Computed values

[GW (G₀W₀@r²SCAN)] α-SnSe (space group #62), +1.6% [100] uniaxial strain: computed band gap = 1.05 eV [observed: unstrained SnSe (B29, Pnma): band gap 0.88 eV]
[HSEsol] SbBN₂ (space group #115), in the unit cell of AlBN₂: computed band gap = 0.00 eV
[HSE06] cubic perovskite BaMoO₃ (space group #221), +1% [001] uniaxial strain: computed band gap = 0.00 eV
[LDA (VWN)] Ag2CuIn (space group P4/mmm): computed band gap = 0.00 eV
[LDA] OsO₄ (space group #121): computed band gap = 3.05 eV
[HSE06] hexagonal BaBr2 (space group P-62m), +3% uniaxial strain along [1-100]: computed band gap = 4.92 eV
[HSE06] Pb₃HgSe₃Te (space group #160): computed band gap = 0.73 eV
[PBEsol] Pd₃In₂ (space group #164): computed band gap = 0.00 eV
[revPBE0] Mg3CdO4 (space group P-6m2): computed band gap = 3.90 eV
[HSE06] YSc₂Rh₃ (space group #123): computed band gap = 0.00 eV
[r²SCANh] H₄NF (space group #215): computed band gap = 8.41 eV
[HSE06] Cd6Te5Se (space group Cm), +2.25% biaxial strain in the (010) plane, other dimensions held: computed band gap = 1.17 eV
[PBEsol] InAl₃P₃As (space group #38): computed band gap = 1.24 eV
[SCAN] MgSe₂ (space group #166), (0001)-plane biaxial strain: +1.2%: computed band gap = 0.34 eV
[r2SCAN] ScInN₂ (space group #156), -3% [11̄00] uniaxial strain: computed band gap = 1.68 eV
[HSE06] Sr₂NiP (space group #38): computed band gap = 0.00 eV
[LDA] BiAsSeTe₂ (space group #166), in the unit cell of BiSbSeTe₂ (remark: doubtful: the gap is so narrow that the bands may be crossed or inverted): computed band gap = 0.07 eV
[HSE06] NaAgTe (space group #194): computed band gap = 1.15 eV
[r2SCAN] Pb₄STe₃ (space group #12), ε = +1.5% along [010], all other strain components zero: computed band gap = 0.99 eV
[HSE06] MgHg₂S₃ (space group #44): computed band gap = 1.51 eV
[HSE06] ilmenite-type MgGeO3 (space group R-3), +3% biaxial strain in the (10-10) plane: computed band gap = 5.47 eV [observed: unstrained MgGeO3 (Pbca): optical gap 5.68 eV (polycrystal, 295 K, diffuse reflectance)]
[GW (G₀W₀@HSE06)] alpha-GeSe (space group #62): computed band gap = 1.41 eV [observed: band gap 1.2 eV (optical)]
[PBEsol] CdAs₂ (space group #98), biaxially strained by -4.5% in the (110) plane, cell otherwise fixed: computed band gap = 0.52 eV [observed: unstrained CdAs2 (I4122): band gap 1.0 eV (298 K)]
[MN12-SX] α-HfNBr: computed band gap = 3.41 eV
[HSE06] Rb₂Cu₂HfS₄ (space group #21), -1.5% [001] uniaxial strain: computed band gap = 3.31 eV
[HISS] CsRbPdCuCl6 (space group I-4m2): computed band gap = 0.00 eV
[PBEsol+DMFT] SrRu2GeAs (space group I4mm): computed band gap = 0.00 eV
[HSE06] Hf₃Ge₃N₈ (space group #166), (112̄0)-plane biaxial strain: +1.5%: computed band gap = 2.43 eV
[HISS] K₂Li₂SeTe (space group #99), +1.2% [110] uniaxial strain: computed band gap = 3.60 eV
[LDA+SOC] TaRuPt₄ (space group #216): computed band gap = 0.00 eV
[MS2] Cu₂GaSi (space group #123), in the unit cell of Ni₂GaSi: computed band gap = 0.00 eV
[HSE06] Li₂IBr (space group #122): computed band gap = 5.45 eV